formula & space group & case & experiment & method & remark & result \\
\hline
cotunnite (lead dichloride) & Pnma, orthorhombic & under uniaxial strain of -1.6% in the [100] direction & - & PBEsol & without LO-TO splitting & highest optical phonon frequency at Γ 219 cm^-1 \\
Ga$_{6}$PAs$_{5}$ & Cm, monoclinic & -0.75% isotropic strain within the (001) plane & - & PBE & - & d$_{max}$ from Ga to its first coordination shell 2.489 Å; relative change in the (001) interplanar spacing 0.319 % \\
NaLiC2 & Imm2 & +3% biaxial strain in the (010) plane & - & PBE+D4 & - & electron band mass 1.11 mₑ \\
NbP & P-6m2 & - & - & PBE & - & cell volume per atom 16 A^3/atom \\
tellurium-I & - & under uniaxial strain of -4.5% in the [1$\bar{1}$00] direction & unstrained Te (trigonal, P3121): highest zone-centre phonon 140 cm⁻¹ (300 K, Raman scattering) & PET-OMat-S+D3(BJ) (machine-learned potential) & without LO-TO splitting & highest optical phonon frequency at Γ 136 cm^-1 \\
LaScAl$_{2}$O$_{6}$ & P2$_{1}$/c, monoclinic & - & - & r2SCAN+D3(BJ) & doubtful: it includes the strain energy of another functional's geometry & E$_{form}$ -3.4 eV/atom \\
nickeline (NiAs) & P63/mmc & on the lattice of MnAs & - & LDA & - & density of electronic states g(E) within roughly 0.2 eV on either side of the Fermi level 0.524 states/eV per atom; mean magnitude of the group velocity on the Fermi surface 5.954 10⁵ m/s; highest spin magnetic moment among all atomic sites 0.000 μ_B \\
MgZnSn2O6 & R3 & - & - & PBE+D3 & - & directionally averaged hole effective mass (harmonic mean) 2.188 mₑ \\
Cd4STe3 & Pm & - & - & PBE & doubtful: it includes the strain energy of another functional's geometry & E$_{form}$ -0.4 eV/atom \\
ScAuSi & P$\bar{6}$m2, hexagonal & - & volume 17.42 Å³/atom (diffraction) & r2SCAN & - & cell volume per atom 18 A^3/atom \\
CrB-type vanadium monoboride & - & -0.75% isotropic strain within the (001) plane & - & PET-OMat-S (machine-learned potential) & - & energy relative to the unstrained structure 2.106 meV atom⁻¹; average in-plane stress (tensile positive) -5.009 GPa \\
MnFeP2O8 & Pmc21 & - & - & PBE+U & - & E$_{form}$ -2.4 eV/atom \\
Nb$_{2}$Zr$_{2}$N$_{3}$ & I4/mmm, tetragonal & under uniaxial strain of +3.6% in the [110] direction & - & PET-OMat-S (machine-learned potential) & - & cell volume per atom 13 A^3/atom \\
Al2NP & R3m & -1.5% uniaxial strain along [0001] & - & PBE & without LO-TO splitting & highest optical phonon frequency at Γ 648 cm^-1 \\
Pd$_{3}$Au$_{3}$Sn$_{2}$ & Pmm2, orthorhombic & at 4 GPa & - & PBEsol & - & cell volume per atom 17 A^3/atom \\
Ni2ZnGe & Fm-3m & at 3 GPa & - & PBEsol & - & lattice constant a 5.697 Å; crystallographic density D$_{x}$ 9.175 g/cc; mean nearest-neighbour distance 2.467 Å; shortest center-to-vertex distance in the Ge coordination polyhedron 2.467 Å; d$_{max}$ from Ge to its first coordination shell 2.467 Å; volume strain ε$_{V}$ -1.605 % \\
double perovskite strontium nickel molybdate & I4/m, tetragonal & under uniaxial strain of +3% in the [100] direction & - & PBEsol & - & total magnetic moment per atom 0.2 μ_B/atom \\
NaCl-type magnesium telluride & - & P3221 before optimization & MgTe (wurtzite, P63mc): formation enthalpy -209.2 kJ/mol (298 K) & AM05 & - & E$_{form}$ -0.8 eV/atom \\
B1 lanthanum phosphide & - & - & - & WC & doubtful & density of electronic states g(E) within roughly 0.2 eV on either side of the Fermi level 0.118 states/eV per atom \\
rock-salt BaS & Fm-3m & - & band gap 4.0 eV & PBEsol & - & calculated energy gap 2.0 eV \\
calcium sulphate & F$\bar{4}$3m, cubic & under uniaxial strain of +1% in the [111] direction & - & PBE & doubtful & directionally averaged hole effective mass (harmonic mean) 3.955 mₑ \\
Sn$_{4}$AsF$_{4}$Cl & Cm, monoclinic & at 6 GPa & - & rev-vdW-DF2 & - & d$_{max}$ from As to its first coordination shell 2.741 Å; volume strain ε$_{V}$ -15.54 % \\
NaAu2N & P4/mmm & - & - & PBEsol & - & E$_{form}$ 0.4 eV/atom \\
CoNi2Si6 & I4/mmm & +2% uniaxial strain along [100], other dimensions held & - & r2SCAN & - & density of electronic states g(E) within roughly 0.2 eV on either side of the Fermi level 0.159 states/eV per atom \\
Li$_{2}$SbNbO$_{6}$ & R3, rhombohedral & - & - & LDA & - & cell volume per atom 10 A^3/atom \\
CoIr & P4/mmm, tetragonal & - & - & PBE & doubtful & ΔE relative to the P4/nmm ordered structure (17% unlike pairs) -19.99 meV atom⁻¹ \\
WPF & P$\bar{6}$m2, hexagonal & at 3 GPa & - & r2SCAN+rVV10 & - & density of electronic states g(E) within roughly 0.2 eV on either side of the Fermi level 0.827 states/eV per atom \\
tetracobalt nitride & P$\bar{4}$3m, cubic & - & - & PBEsol & - & crystallographic density D$_{x}$ 8.308 g/cc; mean nearest-neighbour distance 1.740 Å; lattice constant a 3.682 Å; average first-shell bond length around the Co site 1.740 Å \\
Mo$_{6}$SbS$_{8}$ & R$\bar{3}$, rhombohedral & +4.5% isotropic strain within the (0001) plane & - & CHGNet 0.3.0 (machine-learned potential) & - & cell volume per atom 20 A^3/atom \\
scandium aluminate & Cm, monoclinic & - & - & PBE & - & electron band mass 0.68 mₑ \\
TiSiO4 & P2 & -3% uniaxial strain along [001] & - & HSE06 & - & calculated energy gap 5.8 eV \\
Ru2N & R-3m & - & - & LAK & doubtful: it includes the strain energy of another functional's geometry & E$_{form}$ 0.5 eV/atom \\